Relaxed structures from a DFT study of interstitial Fe in GeO2 (P3121)

They can include metastable forms and reference structures, such as a clean host or a free molecule. Learned potentials proposed many of the starting structures, and made any amorphous part.

A periodic cell (1 Fe, 24 Ge and 48 O atoms, charge -1, net moment 3 μB), relaxed in DD-RSH-CAM with forces of up to 0.15 eV/Å left:
73
Lattice="-4.9875 -8.6387 0 -9.9751 0 0 0 0 -11.3487" pbc="T T T"
Ge -13.533 -6.497 -11.28
O -10.368 -5.369 -11.332
Ge -1.2 -2.008 -11.313
Ge -6.165 -1.908 -11.295
Fe -11.133 -7.091 -10.794
O -4.272 -4.945 -10.816
O -1.845 -0.512 -10.794
O -6.8 -0.422 -10.596
O -8.926 -7.39 -10.338
O -8.408 -4.614 -10.345
O -11.083 -3.101 -10.011
O -6.081 -2.969 -9.98
O -14.113 -7.606 -9.934
Ge -10.046 -4.476 -9.71
Ge -7.883 -8.548 -9.587
Ge -5.181 -4.353 -9.509
Ge -8.023 -0.102 -9.31
O -11.086 -5.843 -9.052
O -8.785 -1.546 -8.876
O -3.856 -1.188 -8.939
O -6.242 -5.499 -8.837
O -6.965 -8.044 -8.22
O -4.153 -3.856 -8.212
O -11.973 -8.17 -8.055
O -9.542 -4.06 -8.031
Ge -11.227 -6.687 -7.563
Ge -6.244 -6.633 -7.58
Ge -3.702 -2.31 -7.638
Ge -8.772 -2.638 -7.535
O -4.669 -6.937 -6.959
O -7.141 -2.845 -7.021
O -2.116 -2.469 -7.025
O -9.667 -7.001 -6.937
O -12.141 -5.94 -6.324
O -4.672 -1.803 -6.314
O -7.146 -6.041 -6.243
O -9.558 -1.881 -6.2
Ge -6.263 -2.086 -5.757
Ge -8.73 -6.319 -5.666
Ge -3.73 -6.254 -5.687
Ge -1.203 -1.99 -5.66
O -6.933 -0.569 -5.341
O -9.332 -4.831 -5.071
O -4.327 -4.758 -5.107
O -1.721 -0.453 -5.112
O -8.743 -7.426 -4.367
O -13.636 -7.317 -4.349
O -11.291 -3.067 -4.322
O -6.301 -3.048 -4.329
Ge -12.629 -8.626 -3.888
Ge -7.685 -8.626 -3.769
Ge -5.295 -4.314 -3.752
Ge -10.269 -4.313 -3.721
O -3.68 -1.296 -3.261
O -6.22 -5.642 -3.217
O -8.701 -1.153 -3.212
O -11.259 -5.553 -3.087
O -11.362 -8.255 -2.804
O -6.674 -8.214 -2.458
O -9.228 -3.753 -2.468
O -4.384 -3.783 -2.399
Ge -10.841 -6.809 -1.945
Ge -6.084 -6.712 -1.856
Ge -3.702 -2.302 -1.879
Ge -8.678 -2.239 -1.894
O -9.104 -6.713 -1.701
O -4.472 -6.966 -1.359
O -2.14 -2.629 -1.267
O -7.094 -2.452 -1.27
O -9.611 -1.661 -0.585
O -4.618 -1.565 -0.606
O -6.904 -6.081 -0.503
Ge -8.608 -5.971 -0.133

A periodic cell (24 Ge and 48 O atoms), relaxed in DD-RSH-CAM with forces of up to 0.12 eV/Å left:
72
Lattice="-4.9875 -8.6387 0 -9.9751 0 0 0 0 -11.3487" pbc="T T T"
Ge -8.631 -6.276 -11.339
Ge -3.65 -6.285 -11.338
Ge -6.13 -1.956 -11.335
Ge -1.146 -1.961 -11.341
O -9.229 -4.772 -10.774
O -4.266 -4.784 -10.788
O -1.74 -0.454 -10.783
O -6.738 -0.448 -10.795
O -13.696 -7.352 -9.992
O -8.71 -7.356 -10.005
O -11.217 -3.041 -10.008
O -6.207 -3.017 -9.986
Ge -12.692 -8.63 -9.45
Ge -7.704 -8.627 -9.449
Ge -10.212 -4.307 -9.443
Ge -5.219 -4.306 -9.441
O -11.207 -5.59 -8.896
O -6.23 -5.57 -8.879
O -8.698 -1.275 -8.903
O -3.714 -1.267 -8.895
O -11.719 -8.171 -8.11
O -6.731 -8.16 -8.112
O -9.253 -3.842 -8.096
O -4.233 -3.849 -8.11
Ge -11.115 -6.666 -7.558
Ge -6.13 -6.657 -7.551
Ge -8.625 -2.341 -7.558
Ge -3.632 -2.343 -7.558
O -9.503 -6.878 -7.015
O -4.519 -6.876 -7.011
O -7.021 -2.576 -7.001
O -2.026 -2.567 -7.006
O -11.997 -6.067 -6.21
O -7.013 -6.067 -6.201
O -9.51 -1.719 -6.222
O -4.524 -1.738 -6.219
Ge -8.625 -6.286 -5.662
Ge -3.63 -6.287 -5.662
Ge -6.128 -1.971 -5.663
Ge -1.138 -1.959 -5.667
O -9.219 -4.78 -5.102
O -4.218 -4.78 -5.096
O -6.723 -0.467 -5.103
O -1.747 -0.458 -5.108
O -13.703 -7.376 -4.337
O -8.726 -7.37 -4.333
O -6.214 -3.055 -4.332
O -11.197 -3.036 -4.331
Ge -10.201 -4.312 -3.772
Ge -5.21 -4.324 -3.769
Ge -7.705 0 -3.772
Ge -2.732 -0.001 -3.776
O -11.207 -5.586 -3.222
O -6.207 -5.607 -3.227
O -8.697 -1.282 -3.218
O -3.727 -1.286 -3.232
O -11.727 -8.166 -2.428
O -6.764 -8.173 -2.426
O -9.236 -3.851 -2.426
O -4.256 -3.853 -2.419
Ge -11.13 -6.657 -1.878
Ge -6.139 -6.673 -1.88
Ge -8.622 -2.349 -1.875
Ge -3.643 -2.346 -1.881
O -9.525 -6.881 -1.327
O -4.538 -6.911 -1.32
O -7.019 -2.583 -1.319
O -2.033 -2.562 -1.336
O -7.026 -6.052 -0.545
O -12.024 -6.042 -0.547
O -9.514 -1.738 -0.539
O -4.526 -1.728 -0.543

A periodic cell (1 Fe, 24 Ge and 48 O atoms, charge +4, net moment 6 μB), relaxed in HSE06 with forces of up to 0.17 eV/Å left:
73
Lattice="-4.9875 -8.6387 0 -9.9751 0 0 0 0 -11.3487" pbc="T T T"
Ge -6.106 -2.094 -11.256
Ge -11.11 -1.982 -11.257
Ge -8.653 -6.267 -11.25
O -4.506 -4.426 -10.889
O -9.269 -4.731 -10.79
O -6.738 -0.449 -10.819
O -1.784 -0.436 -10.813
O -13.328 -7.299 -10.159
O -8.824 -7.4 -9.961
O -11.306 -3.06 -9.91
O -6.353 -2.929 -9.77
Ge -10.256 -4.336 -9.395
Ge -2.777 -0.052 -9.43
Ge -5.338 -4.3 -9.345
Ge -7.665 -0.109 -9.283
O -11.182 -5.762 -8.97
O -6.305 -5.665 -8.905
O -8.749 -1.355 -8.881
O -3.829 -1.337 -8.931
O -6.762 -8.267 -8.07
O -11.635 -8.301 -7.984
O -4.249 -3.966 -8.049
O -9.281 -3.946 -8.001
Ge -3.648 -2.403 -7.567
Ge -11.083 -6.709 -7.511
Ge -6.131 -6.749 -7.539
Ge -8.637 -2.422 -7.469
O -4.47 -6.936 -7.063
O -1.989 -2.618 -7.091
O -9.469 -6.962 -6.891
O -7.015 -2.682 -6.909
O -11.965 -6.035 -6.187
O -4.46 -1.779 -6.153
O -9.497 -1.645 -6.164
O -6.921 -6.162 -6.07
Ge -1.187 -1.887 -5.754
Ge -13.601 -6.298 -5.68
Ge -8.586 -6.137 -5.681
Ge -6.082 -2.002 -5.607
O -1.906 -0.365 -5.23
O -4.187 -4.765 -5.056
O -9.036 -4.577 -5.125
O -6.65 -0.44 -5.057
O -13.738 -7.361 -4.292
O -11.255 -2.879 -4.305
O -6.159 -2.99 -4.15
O -8.884 -7.329 -4.048
Ge -10.16 -4.122 -3.851
Ge -5.281 -4.414 -3.781
Ge -2.745 -0.143 -3.765
Ge -7.763 -0.044 -3.799
O -11.026 -5.612 -3.518
O -6.346 -5.672 -3.27
O -3.834 -1.38 -3.223
O -8.738 -1.246 -3.071
Ge -10.233 -6.974 -2.868
O -11.592 -8.084 -2.489
O -6.796 -8.334 -2.383
O -9.254 -3.895 -2.391
O -4.213 -4.043 -2.224
Ge -6.224 -6.772 -1.918
Ge -8.617 -2.41 -1.77
Ge -3.616 -2.339 -1.791
O -4.567 -6.783 -1.38
O -6.966 -2.675 -1.286
O -2.004 -2.652 -1.298
O -9.785 -7.019 -1.146
Ge -3.845 -5.288 -0.854
O -12.159 -5.717 -0.754
O -7.117 -6.052 -0.624
Fe -11.744 -7.449 -0.541
O -4.529 -1.665 -0.492
O -9.462 -1.747 -0.408

A periodic cell (1 Fe, 24 Ge and 48 O atoms, net moment 4 μB), relaxed in HSE06:
73
Lattice="-4.9875 -8.6387 0 -9.9751 0 0 0 0 -11.3487" pbc="T T T"
Ge -1.128 -1.901 -11.28
O -4.091 -4.726 -10.773
O -6.606 -0.483 -10.787
O -1.675 -0.357 -10.734
O -8.809 -4.359 -10.371
O -13.654 -7.358 -10.03
O -8.734 -7.397 -9.984
O -6.193 -3.066 -9.948
O -11.243 -2.972 -9.924
Ge -12.646 -8.619 -9.435
Ge -5.143 -4.357 -9.437
Ge -7.649 -8.581 -9.345
Ge -10.141 -4.165 -9.298
O -11.135 -5.562 -8.959
O -6.219 -5.628 -8.963
O -8.661 -1.287 -8.894
O -3.68 -1.295 -8.912
O -11.605 -8.176 -8.12
O -6.668 -8.194 -7.968
O -4.228 -3.875 -8.033
O -9.442 -3.735 -7.767
Ge -11.012 -6.625 -7.587
Ge -6.062 -6.623 -7.551
Ge -3.601 -2.336 -7.522
Ge -8.631 -2.251 -7.429
O -4.374 -6.74 -7.195
O -9.364 -6.817 -7.078
O -6.994 -2.58 -6.972
O -1.974 -2.506 -6.96
O -11.887 -6.054 -6.191
O -6.888 -5.955 -6.172
O -4.483 -1.659 -6.18
O -9.486 -1.498 -6.111
Ge -13.551 -6.247 -5.731
Ge -8.536 -6.205 -5.671
Ge -6.094 -1.946 -5.622
Ge -1.135 -1.877 -5.564
O -9.156 -4.695 -5.076
O -4.121 -4.727 -5.088
O -6.766 -0.437 -5.089
O -1.725 -0.363 -4.974
O -13.963 -7.466 -4.566
O -8.767 -7.306 -4.357
O -11.265 -3.058 -4.289
O -6.197 -3.033 -4.274
Ge -8.024 -0.122 -3.927
Ge -10.274 -4.386 -3.78
Ge -5.195 -4.355 -3.769
Ge -7.802 -8.568 -3.674
O -11.332 -5.703 -3.381
O -8.926 -1.525 -3.414
O -6.24 -5.649 -3.299
O -3.716 -1.371 -3.291
O -12.401 -8.209 -2.418
O -9.38 -3.987 -2.315
O -4.275 -3.923 -2.34
O -6.913 -8.105 -2.248
Ge -11.282 -6.908 -2.115
O -9.827 -7.78 -1.913
Ge -8.738 -2.413 -1.93
Ge -3.626 -2.383 -1.893
Ge -6.214 -6.563 -1.802
O -7.08 -2.633 -1.421
O -4.58 -6.873 -1.322
O -2.026 -2.564 -1.274
O -11.921 -6.145 -0.649
O -4.593 -1.704 -0.561
O -6.986 -5.709 -0.52
O -9.491 -1.677 -0.549
Fe -9.701 -8.228 -0.101
Ge -13.549 -6.271 -0.051
Ge -8.757 -5.777 -0.127
Ge -6.228 -2.116 -0.019

A periodic cell (1 Fe, 24 Ge and 48 O atoms, charge -1, net moment 3 μB), relaxed in HSE06 with forces of up to 0.10 eV/Å left:
73
Lattice="-4.9875 -8.6387 0 -9.9751 0 0 0 0 -11.3487" pbc="T T T"
Ge -13.52 -6.471 -11.292
Ge -1.189 -1.981 -11.323
Ge -6.146 -1.903 -11.298
Fe -11.19 -7.022 -10.861
O -4.255 -4.885 -10.857
O -1.84 -0.45 -10.844
O -6.811 -0.376 -10.657
O -8.961 -7.365 -10.303
O -8.413 -4.569 -10.344
O -11.146 -3.065 -9.979
O -14.142 -7.575 -9.933
O -6.113 -2.94 -9.93
Ge -10.069 -4.441 -9.7
Ge -7.897 -8.555 -9.586
Ge -5.195 -4.359 -9.512
Ge -8.031 -0.092 -9.324
O -11.15 -5.841 -9.095
O -3.878 -1.234 -8.976
O -6.275 -5.547 -8.882
O -8.818 -1.554 -8.903
O -6.951 -8.119 -8.182
O -4.157 -3.917 -8.171
O -11.955 -8.22 -8.038
O -9.565 -4.072 -7.989
Ge -11.221 -6.7 -7.579
Ge -6.227 -6.667 -7.58
Ge -3.686 -2.337 -7.635
Ge -8.767 -2.627 -7.516
O -2.067 -2.514 -7.055
O -9.621 -7.019 -6.996
O -4.62 -6.981 -6.982
O -7.105 -2.841 -7.03
O -12.096 -5.916 -6.303
O -4.619 -1.777 -6.275
O -7.103 -6.036 -6.212
O -9.524 -1.837 -6.155
Ge -8.727 -6.308 -5.677
Ge -3.716 -6.242 -5.686
Ge -6.245 -2.05 -5.742
Ge -1.202 -1.983 -5.649
O -6.904 -0.497 -5.337
O -4.339 -4.712 -5.157
O -1.755 -0.416 -5.154
O -9.345 -4.791 -5.105
O -8.811 -7.409 -4.344
O -13.656 -7.276 -4.296
O -11.331 -3.055 -4.279
O -6.333 -3.01 -4.285
Ge -12.64 -8.614 -3.853
Ge -7.72 -8.623 -3.77
Ge -5.311 -4.316 -3.76
Ge -10.29 -4.332 -3.707
O -6.262 -5.671 -3.264
O -3.735 -1.319 -3.292
O -8.748 -1.179 -3.24
O -11.299 -5.591 -3.082
O -11.392 -8.316 -2.693
O -6.667 -8.266 -2.444
O -4.361 -3.852 -2.38
O -9.212 -3.811 -2.436
Ge -10.853 -6.822 -1.88
Ge -6.071 -6.728 -1.868
Ge -8.658 -2.263 -1.895
Ge -3.685 -2.333 -1.888
O -9.083 -6.763 -1.702
O -4.424 -6.98 -1.405
O -2.079 -2.648 -1.321
O -7.04 -2.506 -1.305
O -4.557 -1.575 -0.569
O -6.863 -6.048 -0.491
O -9.551 -1.651 -0.541
Ge -8.596 -5.962 -0.139
O -10.385 -5.324 -0.029

A periodic cell (1 Fe, 24 Ge and 48 O atoms, charge -2, net moment 4 μB), relaxed in HSE06 with forces of up to 0.10 eV/Å left:
73
Lattice="-4.9875 -8.6387 0 -9.9751 0 0 0 0 -11.3487" pbc="T T T"
Ge -1.202 -1.995 -11.302
Ge -6.198 -1.861 -11.27
Ge -13.556 -6.389 -11.203
Fe -11.218 -7.037 -10.885
O -4.401 -4.805 -10.862
O -1.861 -0.463 -10.846
O -6.896 -0.353 -10.64
O -8.393 -4.531 -10.399
O -8.948 -7.339 -10.317
O -14.269 -7.553 -9.855
O -11.12 -3.048 -9.94
O -6.169 -2.85 -9.866
Ge -10.048 -4.45 -9.724
Ge -7.896 -8.519 -9.595
Ge -5.274 -4.295 -9.484
Ge -8.101 -0.03 -9.298
O -11.119 -5.817 -9.064
O -3.881 -1.19 -8.956
O -8.829 -1.526 -8.867
O -6.33 -5.484 -8.821
O -6.945 -8.102 -8.185
O -4.176 -3.881 -8.175
O -11.978 -8.179 -8.039
O -9.524 -4.096 -8.01
Ge -11.208 -6.68 -7.572
Ge -6.208 -6.659 -7.579
Ge -3.685 -2.311 -7.633
Ge -8.743 -2.65 -7.531
O -7.081 -2.927 -7.067
O -2.068 -2.501 -7.053
O -9.628 -7.045 -6.956
O -4.604 -6.963 -6.977
O -12.09 -5.876 -6.307
O -4.625 -1.781 -6.265
O -7.077 -6.059 -6.194
O -9.507 -1.912 -6.146
Ge -6.258 -2.103 -5.777
Ge -8.7 -6.329 -5.662
Ge -3.695 -6.233 -5.675
Ge -1.181 -2.028 -5.638
O -7.058 -0.602 -5.489
O -9.287 -4.804 -5.094
O -4.334 -4.714 -5.131
O -1.69 -0.453 -5.125
O -8.746 -7.456 -4.359
O -13.626 -7.298 -4.317
O -11.323 -3.111 -4.288
O -6.342 -3.03 -4.298
Ge -7.6 -0.009 -3.939
Ge -10.277 -4.394 -3.701
Ge -5.325 -4.33 -3.742
Ge -2.675 -0.008 -3.748
O -3.67 -1.351 -3.274
O -6.256 -5.694 -3.244
O -8.73 -1.126 -3.218
O -11.261 -5.67 -3.141
O -11.152 -8.402 -3.05
O -9.216 -3.783 -2.45
O -6.621 -8.287 -2.418
O -4.407 -3.838 -2.354
Ge -10.812 -6.981 -1.932
Ge -3.714 -2.333 -1.851
Ge -8.675 -2.24 -1.902
O -8.998 -6.651 -1.792
Ge -6.062 -6.734 -1.822
O -4.418 -6.946 -1.353
O -2.126 -2.689 -1.26
O -7.062 -2.475 -1.291
O -9.585 -1.641 -0.555
O -4.603 -1.552 -0.552
O -6.851 -6.076 -0.44
Ge -8.611 -5.935 -0.194
O -10.396 -5.305 -0.002

A periodic cell (1 Fe, 24 Ge and 48 O atoms, net moment 2 μB), relaxed in DD-RSH-CAM with forces of up to 0.16 eV/Å left:
73
Lattice="-4.9875 -8.6387 0 -9.9751 0 0 0 0 -11.3487" pbc="T T T"
Ge -11.04 -2.068 -11.327
Ge -6.051 -1.902 -11.32
O -8.753 -4.507 -10.876
O -4.162 -4.849 -10.798
O -1.652 -0.561 -10.764
O -6.605 -0.406 -10.623
O -8.585 -7.386 -10.191
Fe -10.604 -6.896 -10.241
O -11.101 -3.213 -10.066
O -13.739 -7.472 -10.042
O -6.108 -3.035 -10.046
Ge -10.096 -4.571 -9.604
Ge -5.159 -4.34 -9.487
Ge -2.662 -0.026 -9.501
Ge -7.781 -0.083 -9.369
O -8.73 -1.437 -8.972
O -6.181 -5.599 -8.94
O -3.739 -1.234 -8.924
O -11.458 -5.647 -8.746
O -6.745 -8.148 -8.138
O -9.294 -4.017 -8.134
O -4.24 -3.841 -8.13
O -11.906 -8.234 -7.961
Ge -6.172 -6.635 -7.572
Ge -8.689 -2.51 -7.613
Ge -3.683 -2.318 -7.583
Ge -11.299 -6.699 -7.407
O -9.649 -6.947 -6.971
O -7.077 -2.638 -7.026
O -2.09 -2.551 -7.013
O -4.59 -6.842 -6.946
O -7.125 -6.009 -6.293
O -9.539 -1.791 -6.299
O -4.609 -1.705 -6.272
O -12.074 -6.124 -5.997
Ge -8.709 -6.276 -5.699
Ge -6.215 -1.933 -5.717
Ge -1.163 -1.936 -5.713
Ge -3.75 -6.25 -5.569
O -6.831 -0.419 -5.19
O -1.757 -0.41 -5.202
O -9.322 -4.778 -5.136
O -4.285 -4.699 -5.089
O -8.699 -7.324 -4.335
O -11.198 -2.943 -4.321
O -6.261 -2.95 -4.323
O -13.814 -7.346 -4.246
Ge -12.709 -8.587 -3.796
Ge -7.673 -8.599 -3.828
Ge -10.212 -4.231 -3.776
Ge -5.251 -4.209 -3.755
O -6.189 -5.55 -3.249
O -8.666 -1.242 -3.213
O -3.663 -1.24 -3.244
O -11.278 -5.421 -3.14
O -11.618 -8.109 -2.55
O -6.634 -8.174 -2.529
O -9.156 -3.81 -2.484
O -4.294 -3.758 -2.404
Ge -6.013 -6.683 -1.972
Ge -11.032 -6.62 -1.952
Ge -8.564 -2.32 -1.88
Ge -3.589 -2.284 -1.884
O -9.387 -6.735 -1.472
O -4.388 -6.888 -1.441
O -1.999 -2.597 -1.333
O -6.946 -2.443 -1.329
O -6.841 -6.144 -0.577
O -9.471 -1.707 -0.566
O -4.461 -1.616 -0.551
O -11.914 -6.276 -0.477
Ge -8.488 -6.114 -0.092
Ge -13.59 -6.367 -0.003

A periodic cell (1 Fe, 24 Ge and 48 O atoms, net moment 4 μB), relaxed in DD-RSH-CAM with forces of up to 0.22 eV/Å left:
73
Lattice="-4.9875 -8.6387 0 -9.9751 0 0 0 0 -11.3487" pbc="T T T"
Ge -13.659 -6.497 -11.308
Ge -6.029 -1.813 -11.264
O -8.682 -4.43 -10.905
O -1.726 -0.464 -10.864
O -4.139 -4.946 -10.742
O -6.476 -0.327 -10.467
O -13.934 -7.767 -10.206
O -8.576 -7.243 -10.203
Fe -10.579 -6.964 -10.217
O -11.026 -3.073 -10.07
O -6.064 -3.018 -10.059
Ge -10.052 -4.499 -9.642
Ge -7.648 -8.592 -9.546
Ge -5.134 -4.327 -9.487
Ge -12.729 -8.624 -9.221
O -8.666 -1.439 -9.028
O -3.744 -1.145 -8.952
O -6.204 -5.548 -8.935
O -11.978 -6.906 -8.844
O -6.746 -8.105 -8.18
O -4.187 -3.797 -8.164
O -9.281 -3.966 -8.141
Ge -6.219 -6.592 -7.575
Ge -8.652 -2.467 -7.643
Ge -3.676 -2.256 -7.617
O -6.959 -0.238 -7.58
Ge -11.396 -7.278 -7.232
O -9.706 -7.054 -7.002
O -2.094 -2.511 -7.027
O -4.65 -6.807 -6.919
O -7.127 -2.8 -6.902
O -9.531 -1.702 -6.351
O -7.223 -6.01 -6.324
O -4.628 -1.649 -6.33
O -12.096 -6.211 -6.092
Ge -6.234 -1.883 -5.766
Ge -1.137 -1.888 -5.751
Ge -8.798 -6.302 -5.73
Ge -3.757 -6.221 -5.577
O -9.432 -4.822 -5.157
O -1.778 -0.373 -5.247
O -4.189 -4.645 -5.089
O -6.697 -0.35 -5.101
O -8.748 -7.32 -4.339
O -11.147 -2.872 -4.333
O -6.198 -2.872 -4.334
O -13.787 -7.316 -4.25
Ge -7.686 -8.584 -3.865
Ge -12.66 -8.528 -3.767
Ge -10.197 -4.176 -3.768
Ge -5.204 -4.138 -3.789
O -6.137 -5.514 -3.341
O -8.62 -1.196 -3.238
O -3.651 -1.221 -3.247
O -11.276 -5.308 -3.033
O -6.633 -8.123 -2.587
O -11.588 -8.024 -2.517
O -9.067 -3.77 -2.53
O -4.307 -3.72 -2.388
Ge -5.929 -6.656 -2.083
Ge -11.074 -6.533 -1.871
Ge -8.538 -2.259 -1.893
Ge -3.594 -2.247 -1.871
O -4.324 -6.852 -1.518
O -2.007 -2.576 -1.331
O -6.942 -2.318 -1.278
O -9.473 -6.659 -1.242
O -6.718 -6.085 -0.662
O -9.505 -1.611 -0.656
O -4.453 -1.545 -0.547
O -11.948 -6.336 -0.367
Ge -8.311 -5.98 -0.125
Ge -11.041 -1.975 -0.007

A periodic cell (1 Fe, 24 Ge and 48 O atoms, charge -1, net moment 3 μB), relaxed in DD-RSH-CAM with forces of up to 0.18 eV/Å left:
73
Lattice="-4.9875 -8.6387 0 -9.9751 0 0 0 0 -11.3487" pbc="T T T"
Ge -13.554 -6.482 -11.271
Ge -1.193 -2.006 -11.32
Ge -6.168 -1.905 -11.291
Fe -11.164 -7.069 -10.797
O -4.308 -4.932 -10.82
O -1.839 -0.509 -10.803
O -6.821 -0.413 -10.615
O -8.916 -7.391 -10.324
O -8.405 -4.634 -10.324
O -11.081 -3.106 -10.023
O -6.107 -2.951 -9.959
O -14.144 -7.607 -9.94
Ge -10.034 -4.465 -9.702
Ge -7.87 -8.556 -9.585
Ge -5.212 -4.347 -9.507
Ge -8.04 -0.092 -9.325
O -11.074 -5.831 -9.065
O -8.789 -1.535 -8.871
O -3.84 -1.202 -8.948
O -6.256 -5.506 -8.828
O -6.948 -8.064 -8.215
O -4.175 -3.858 -8.211
O -11.964 -8.155 -8.091
O -9.541 -4.047 -8.022
Ge -11.222 -6.682 -7.575
Ge -6.238 -6.645 -7.576
Ge -3.701 -2.317 -7.641
Ge -8.774 -2.623 -7.526
O -9.659 -6.995 -6.96
O -4.661 -6.941 -6.957
O -7.145 -2.82 -7.008
O -2.118 -2.498 -7.021
O -12.133 -5.942 -6.331
O -4.664 -1.789 -6.32
O -7.142 -6.063 -6.234
O -9.569 -1.865 -6.196
Ge -8.733 -6.327 -5.671
Ge -3.722 -6.253 -5.69
Ge -6.25 -2.069 -5.75
Ge -1.215 -1.991 -5.659
O -6.904 -0.546 -5.323
O -9.336 -4.836 -5.084
O -4.321 -4.755 -5.117
O -1.757 -0.462 -5.114
O -8.772 -7.435 -4.372
O -13.626 -7.309 -4.347
O -11.288 -3.069 -4.319
O -6.283 -3.036 -4.325
Ge -12.623 -8.617 -3.874
Ge -7.707 -8.625 -3.764
Ge -5.285 -4.314 -3.757
Ge -10.263 -4.316 -3.728
O -6.217 -5.641 -3.231
O -3.699 -1.295 -3.249
O -8.694 -1.159 -3.219
O -11.238 -5.561 -3.08
O -11.384 -8.26 -2.758
O -6.68 -8.207 -2.468
O -9.212 -3.757 -2.485
O -4.366 -3.798 -2.402
Ge -10.831 -6.809 -1.926
Ge -6.087 -6.706 -1.863
Ge -3.705 -2.311 -1.872
Ge -8.665 -2.245 -1.903
O -9.096 -6.756 -1.688
O -4.474 -6.962 -1.36
O -2.132 -2.624 -1.276
O -7.086 -2.463 -1.271
O -9.599 -1.676 -0.589
O -4.611 -1.587 -0.587
O -6.897 -6.058 -0.513
Ge -8.596 -5.987 -0.126
O -10.346 -5.383 -0.001

A periodic cell (1 Fe, 24 Ge and 48 O atoms, charge -2, net moment 4 μB), relaxed in DD-RSH-CAM:
73
Lattice="-4.9875 -8.6387 0 -9.9751 0 0 0 0 -11.3487" pbc="T T T"
O -10.357 -5.327 -11.319
Ge -1.205 -2.004 -11.302
Ge -6.232 -1.854 -11.267
Ge -13.616 -6.405 -11.17
Fe -11.222 -7.031 -10.874
O -4.452 -4.855 -10.818
O -1.859 -0.503 -10.815
O -6.916 -0.375 -10.615
O -8.381 -4.588 -10.375
O -8.918 -7.361 -10.343
O -11.046 -3.065 -9.981
O -14.267 -7.586 -9.855
O -6.159 -2.852 -9.896
Ge -10.017 -4.466 -9.723
Ge -7.875 -8.512 -9.602
Ge -5.292 -4.274 -9.474
Ge -8.098 -0.034 -9.297
O -11.07 -5.797 -9.037
O -3.827 -1.163 -8.933
O -6.305 -5.438 -8.763
O -8.793 -1.506 -8.826
O -6.941 -8.039 -8.229
O -4.19 -3.817 -8.215
O -11.977 -8.121 -8.093
O -9.508 -4.064 -8.039
Ge -11.208 -6.664 -7.577
Ge -6.217 -6.637 -7.576
Ge -3.686 -2.289 -7.64
Ge -8.748 -2.645 -7.532
O -4.638 -6.922 -6.959
O -7.114 -2.913 -7.047
O -2.111 -2.491 -7.012
O -9.657 -7.011 -6.934
O -12.118 -5.924 -6.326
O -4.66 -1.791 -6.313
O -7.109 -6.1 -6.209
O -9.545 -1.938 -6.176
Ge -6.255 -2.121 -5.793
Ge -8.707 -6.35 -5.659
Ge -3.697 -6.258 -5.676
Ge -1.187 -2.053 -5.634
O -7.043 -0.642 -5.478
O -9.27 -4.849 -5.067
O -4.31 -4.77 -5.086
O -1.69 -0.516 -5.076
O -8.708 -7.484 -4.391
O -13.599 -7.344 -4.364
O -11.282 -3.152 -4.322
O -6.28 -3.052 -4.344
Ge -7.578 -0.023 -3.962
Ge -10.251 -4.404 -3.711
Ge -5.292 -4.326 -3.741
Ge -2.662 -0.01 -3.742
O -11.204 -5.678 -3.153
O -6.215 -5.652 -3.205
O -3.639 -1.316 -3.218
O -8.663 -1.139 -3.222
O -11.153 -8.365 -3.088
O -9.233 -3.745 -2.481
O -6.626 -8.222 -2.448
O -4.406 -3.781 -2.38
Ge -10.8 -6.983 -1.964
Ge -8.687 -2.233 -1.916
Ge -6.079 -6.707 -1.819
O -9.022 -6.642 -1.774
Ge -3.736 -2.307 -1.831
O -4.469 -6.924 -1.306
O -7.118 -2.45 -1.251
O -2.185 -2.659 -1.207
O -9.637 -1.65 -0.619
O -4.665 -1.565 -0.572
O -6.89 -6.085 -0.464
Ge -8.619 -5.954 -0.18
